{"compound": "H2CdO2", "space_group": "Cm", "system": "+3% biaxial strain in the (001) plane", "expt.": "unstrained H2CdO2 (Cm): volume 9.85 Å³/atom (diffraction)", "method": "SevenNet-l3i5 (machine-learned potential)", "volume [Å³/atom]": 10.7}
{"compound": "Al2AsSb", "space_group": "R-3m", "method": "LDA", "volume [Å³/atom]": 20.1}
{"compound": "RbLiSnCl6", "space_group": "P312, No. 149", "system": "under 3 GPa", "method": "PET-OMat-S (machine-learned potential)", "volume [Å³/atom]": 26.7}
{"compound": "α-NaCoO2", "system": "biaxial ε_∥ = +1%, (0001) plane", "method": "PET-MAD-S 1.6+D3(BJ) (machine-learned potential)", "volume [Å³/atom]": 9.3}
{"compound": "TiC", "space_group": "I4/mmm", "expt.": "TiC (Fm-3m): volume 10.13 Å³/atom (diffraction)", "method": "HSEsol", "volume [Å³/atom]": 9.8}
{"compound": "Ga2BP3", "space_group": "P3m1, No. 156", "system": "biaxial ε_∥ = -0.75%, (0001) plane", "method": "PET-OMat-S (machine-learned potential)", "volume [Å³/atom]": 17.5}
{"compound": "VCo3Zn2", "space_group": "P4/mmm, No. 123", "method": "GGA-PBEsol", "volume [Å³/atom]": 11.3}
{"compound": "PtNO2F6", "space_group": "Cmmm, No. 65", "system": "under 3 GPa", "method": "rVV10", "volume [Å³/atom]": 11.9}
{"compound": "Cd5HgS4Te2", "space_group": "P3m1, No. 156", "method": "vdW-DF3-opt1", "volume [Å³/atom]": 27.9}
{"compound": "MAX-phase Zr2InN", "system": "biaxial ε_∥ = -0.75%, (0001) plane", "method": "PET-OMat-S (machine-learned potential)", "volume [Å³/atom]": 17.5}
{"compound": "MnAu5", "space_group": "P-62m, No. 189", "method": "HSE06", "volume [Å³/atom]": 17.4}
{"compound": "CuCNTe", "space_group": "P63mc, No. 186", "method": "GGA-PBEsol", "volume [Å³/atom]": 23.0}
{"compound": "Sn3HgPb2S6", "space_group": "P-31m, No. 162", "method": "r2SCAN+rVV10", "volume [Å³/atom]": 24.5}
{"compound": "K2NaInI4", "space_group": "P2/m", "system": "-0.75% uniaxial strain along [010]", "method": "mBEEF", "volume [Å³/atom]": 42.7}
{"compound": "K2AuBr2Cl2", "space_group": "Cmmm, No. 65", "method": "HISS+SOC", "volume [Å³/atom]": 32.2}
{"compound": "BaMgCuAs2", "space_group": "I-4m2", "method": "r²SCAN", "volume [Å³/atom]": 23.1}
{"compound": "Mn2Al", "space_group": "Fmmm", "method": "r²SCAN", "remark": "doubtful: a missing or small moment may come from starting with too little spin, or none", "volume [Å³/atom]": 11.3}
{"compound": "Ca3SnS4", "space_group": "P4/mmm, No. 123", "system": "under 6 GPa", "method": "LDA", "volume [Å³/atom]": 20.3}
{"compound": "CsVN2", "space_group": "Fd-3m, No. 227", "method": "N12-SX", "volume [Å³/atom]": 17.8}
{"compound": "Pb2CaBiBr2Cl", "space_group": "P4/mmm", "method": "PET-OMAD-S (machine-learned potential)", "volume [Å³/atom]": 33.8}
{"compound": "AgSO3", "space_group": "P21/m, No. 11", "method": "GGA-PBEsol", "volume [Å³/atom]": 12.4}
{"compound": "YAgO2", "space_group": "C2/m", "method": "SCAN+rVV10", "volume [Å³/atom]": 16.3}
{"compound": "alpha-GeTe", "space_group": "R3m, No. 160", "system": "uniaxial [11-20] strain of +3%", "expt.": "unstrained GeTe (Fm-3m): volume 26.81 Å³/atom (diffraction)", "method": "PET-OMAD-S (machine-learned potential)", "volume [Å³/atom]": 26.3}
{"compound": "Cd4MgS5", "space_group": "R3m", "method": "GGA-PBEsol", "volume [Å³/atom]": 24.3}